DFT results

Within HSE06, LiInTe2 [P3m1] is found to have a theoretical band gap of 0.70 eV. In experiments on LiInTe2 (tetragonal, I-42d), the band gap is 1.5 eV (direct).
Within MS2, HfZrSn2S8 [C222] is found to have a theoretical band gap of 1.27 eV.
Within GW (G₀W₀@PBE), In2GaAlO6 [R3] is found to have a theoretical band gap of 4.08 eV.
Within PBE, the (10-11) face of ilmenite NaSbO3 (13.5 Å slab) is found to have a theoretical band gap of 1.79 eV. Experimentally, bulk NaSbO3 (ilmenite, R-3) has a band gap of 3.6 eV.
The (100) face of ordered InSe0.5S0.5 [Pmn2_1] (6.0 Å slab) was studied in RPBE, where its theoretical band gap equals 0.73 eV.
Within r2SCAN, CsKNaAlH6 [F-43m] is found to have a theoretical band gap of 2.85 eV.
The (0001) face of corundum (Al2O3) (8.7 Å slab) was studied in PBEsol+D3(BJ), where its theoretical band gap equals 4.67 eV. In the lab, bulk Al2O3 (alpha (corundum), R-3c) shows an optical gap of 8.7 eV (optical absorption).
Within MS2, RbBSe3 [P2_1/c] is found to have a theoretical band gap of 2.02 eV.